Calculated properties

LaCuOSe [P4/nmm, #129] (at the r²SCAN equilibrium geometry) was studied in G0W0 from r2SCAN, where its computed direct band gap equals 2.82 eV. When it is measured, the band gap is 2.8 eV (powder, diffuse reflectance absorption edge).
IrMoSe4 [P1, #1] was studied in HSE, where its computed direct band gap equals 1.35 eV, its computed band gap including spin-orbit coupling equals 1.16 eV and its computed spin-orbit-corrected direct band-gap energy equals 1.22 eV.
Within HSE, Cs6I2Br3 [C2/m, #12] is found to have a computed direct band gap of 0.71 eV and a computed band gap including spin-orbit coupling of 0.49 eV.
Within GW (G0W0 from r2SCAN), Ru2Si3 [Pbcn] is found to have a computed direct band gap of 0.92 eV, a computed band gap including spin-orbit coupling of 0.92 eV and a computed spin-orbit-corrected direct band-gap energy of 0.92 eV. In experiments on it, the band gap is 1.04 eV (orthorhombic, single crystal, from electrical measurements) and the band gap is 0.7 eV (low-temperature, thermal gap, approximate).
SrSnIrO6 [P-31c, #163] was studied in r²SCAN, where its computed direct band gap equals 0.83 eV and its computed band gap including spin-orbit coupling equals 0.64 eV.
Within G0W0 from r2SCAN, plus r2SCAN's shift by spin-orbit coupling, chalcopyrite CuGaS2 [I-42d, #122] (at the r²SCAN equilibrium geometry) is found to have a computed direct band gap of 2.15 eV. In experiments on CuGaS2 (I-42d), the band gap is 2.5 eV (chalcopyrite).
RhAsS [Pca21, #29] was studied in GW (G0W0 from r2SCAN), where its computed direct band gap equals 2.05 eV, its computed band gap including spin-orbit coupling equals 1.62 eV and its computed spin-orbit-corrected direct band-gap energy equals 2.04 eV. When RhAsS (phase not stated) is measured, the band gap is 1.2 eV.
La2Co2O3Se2 [I4/mmm, #139] was studied in HSE, where its computed direct band gap equals 3.36 eV.
Within r²SCAN, Li2PaSnSe4 [P2/m, #10] is found to have a computed direct band gap of 0.69 eV.
Within GW (G0W0 from r2SCAN), Rb2ThF6 [P-62m, #189] is found to have a computed direct band gap of 10.81 eV, a computed band gap including spin-orbit coupling of 10.70 eV and a computed spin-orbit-corrected direct band-gap energy of 10.78 eV.
AgInW2O8 [P2/c, #13] was studied in GW (G0W0 from r2SCAN), where its computed direct band gap equals 4.10 eV, its computed band gap including spin-orbit coupling equals 3.96 eV and its computed spin-orbit-corrected direct band-gap energy equals 4.01 eV. Experiment gives AgInW2O8 (P2/c) a band gap of 3.12 eV (nanostructure, UV-vis diffuse reflectance).
Within GW (G0W0 from r2SCAN), AgBiSeS [P63mc, #186] is found to have a computed direct band gap of 1.65 eV, a computed band gap including spin-orbit coupling of 1.01 eV and a computed spin-orbit-corrected direct band-gap energy of 1.15 eV.
Within HSE, Zr6BCl14 [Cmce, #64] is found to have a computed direct band gap of 0.60 eV.
AgAsSe2 [R-3m, #166] (at the r²SCAN equilibrium geometry) was studied in G0W0 from r2SCAN, where its computed direct band gap equals 1.10 eV. As measured, AgAsSe2 (rocksalt (B1), Fm-3m) has a band gap of 0.9 eV.
Within GW (G0W0 from r2SCAN), CuN3 [I41/amd, #141] is found to have a computed direct band gap of 2.24 eV, a computed band gap including spin-orbit coupling of 2.23 eV and a computed spin-orbit-corrected direct band-gap energy of 2.23 eV. As measured, CuN3 (I41/a) has a band gap of 4.17 eV.
CuAl3As2Se2 [P-4m2] was studied in GW (G0W0 from r2SCAN), where its computed direct band gap equals 2.28 eV, its computed band gap including spin-orbit coupling equals 2.25 eV and its computed spin-orbit-corrected direct band-gap energy equals 2.25 eV.